Calculated properties

compound	space group	system	method	remark	result	experimental value
HfTa3Se8	Pmmm	-	GGA-PBE	doubtful: it includes the strain energy of another functional's geometry	formation energy -0.70 eV/atom	-
Nb2W3S5Se5	Cm	-	PBE+D3(BJ)	-	lattice constant a 12.38 Å; lattice constant b 3.282 Å; lattice constant c 14.72 Å; density 7.508 g/cm³; mean distance to the nearest neighbour 2.463 Å; β of the conventional cell 106.9 °	-
Sn3Se4S2	P-1	two-dimensional crystal, 2-layer	PBE+D3(BJ)	-	ionization potential 6.13 eV	-
MoWN2	Pmm2	neutral W-site vacancy (V_W), 32 atoms per supercell, pure elements as reference	DFT-LDA	-	formation energy -1.61 eV	-
WSeTe	Pnnm	two-dimensional crystal, 1L nanosheet	DFT-LDA	-	hole mass (harmonic mean over directions) 0.452 m_e	-
GaAl3PAs3	Cm	(010) surface, 8.0 Å film	GGA-PBE	-	electron affinity 4.17 eV	-
wurtzite ZnS	P63mc	(10-10) surface, 13.3 Å film	Stillinger-Weber (force field)	-	surface energy 1.03 J/m2	-
MoHfN2 (11-20)	P-6m2	7.2 Å thin film	r2SCAN meta-GGA	-	mean distance to the nearest neighbour 2.066 Å; distance between the film's outermost nuclei 6.176 Å; shortest distance between two atoms 1.997 Å	-
InGaAl2N4	P3m1	(11-20) surface, 8.1 Å film	HSE06@PBE	-	theoretical smallest direct gap 2.289 eV	-
HfNBr	Pmmn	sheet, 1 layer	PBE+D3(BJ)	-	ionization potential 6.11 eV	-
Ge5SiN8	I-4	neutral Ge-site vacancy (V_Ge) (site 2 of 2), 28 atoms/cell	GGA-PBEsol	-	net spin moment of the cell 4.001 μB; largest spin moment on one atom 0.478 μB	-
GaScIn2O6	R3	-	HSE06 hybrid DFT	doubtful: it includes the strain energy of another functional's geometry	energy of mixing from GaIn3O6 and GaSc3O6 in the R3 structure 4.719 meV/atom	-
Ruddlesden–Popper Ir2Sr3O7	Ccce	neutral Ir-site vacancy (V_Ir), 48 atoms/cell	r2SCAN meta-GGA	-	mean outward shift of the defect site's first shell of neighbours 0.064 Å; largest shift of a host atom 0.648 Å	-
Al2Ga2N3P	Cm	neutral antisite N on the P sublattice (N_P), 32 atoms/cell	GGA-PBE	-	density of states within about 0.4 eV of the Fermi level 0.025 states/eV per atom	-
MnP-type nickel monosilicide	-	-	r2SCAN+rVV10	-	volume 11.8 Å³/atom	volume 12.09 Å³/atom (diffraction)
ReTi2B2	P4/mbm	Re-site W (W_Re), 1-in-6 replacement	GGA-PBEsol	-	density of states within about 0.4 eV of the Fermi level 0.309 states/eV per atom	-
Cd2Cl3Br	P3m1	Br-site S (S_Br), 1-in-4 replacement	PBE+D3(BJ)	-	substitution energy 2.39 eV	-
epsilon-tantalum nitride (10-10)	P-62m	10.6 Å thin film	GGA-PBE	-	surface energy 3.30 J/m2	-
CrB-type scandium monosilicide (001)	-	12.7 Å thin film	optB88-vdW	doubtful: it includes the strain energy of another functional's geometry	surface energy 1.53 J/m2	-
GaAlP2	Pmn21	(100) surface, 3.8 Å film	HSE06@PBE	-	electron affinity 3.51 eV	-
ZrTa2C3	Immm	-	PET-OMAD-S (machine-learned potential)	-	energy of mixing from TaC and ZrC in the Fm-3m structure -52.10 meV/atom	-
ZnCdTeSe	Pmm2	-	HSE06 hybrid DFT	-	theoretical band gap 1.36 eV	-
Al2CuAg	P4mm	-	MACE-MPA-0 (machine-learned potential)	-	volume 15.3 Å³/atom	-
Ti3Hf4N7	R-3m	N-site O (O_N) (site 1 of 4), doped with 3.57% oxygen	r2SCAN meta-GGA	-	lattice constant a 3.129 Å; lattice constant c 53.24 Å; mean distance from the doped site to its 6 nearest neighbours 2.288 Å; change in volume per atom 0.124 %	-
WMoZrHf3N6	R3	neutral Mo-site vacancy (V_Mo), 48 atoms/cell	r2SCAN meta-GGA	-	density of states within about 0.4 eV of the Fermi level 0.309 states/eV per atom	-
Sn2GeSiO8	Cmm2	neutral O-site vacancy (V_O) (site 3 of 4), 24 atoms per supercell, pure elements as reference	GGA-PBE	-	formation energy 3.40 eV	-
CdZn2O3	P63mc	N substituting for O (next to 3 Cd and 1 Zn), 1 in 18	GGA-PBEsol	doubtful: the moment doesn't fit the electron count, so bands are partly filled on this k-mesh	net spin moment of the cell 1.102 μB; largest spin moment on one atom 0.470 μB	-
GaIn3Se4	-	two-dimensional crystal	GGA-PBE	-	theoretical widest gap near the Fermi level 1.698 eV; theoretical gap between filled and empty levels 1.698 eV	-
AlSc2N3	P-3m1	neutral Al-site vacancy (V_Al), 24 atoms/cell	GGA-PBEsol	-	mean outward shift of the defect site's first shell of neighbours 0.123 Å; largest shift of a host atom 0.124 Å	-
Zr3S2Se4	P-3m1	neutral Zr-site vacancy (V_Zr) (next to 6 Se), 36 atoms per supercell, pure elements as reference	PBE+D3(BJ)	-	formation energy 7.12 eV	-
NbTaLi2O6	R3	-	AM05	doubtful: it includes the strain energy of another functional's geometry	energy of mixing from LiNbO3 and LiTaO3 in the R3c structure 1.893 meV/atom	-
Ga7P4Sb3	R3	-	r2SCAN+SOC	-	elastic Debye temperature 352.6 K	-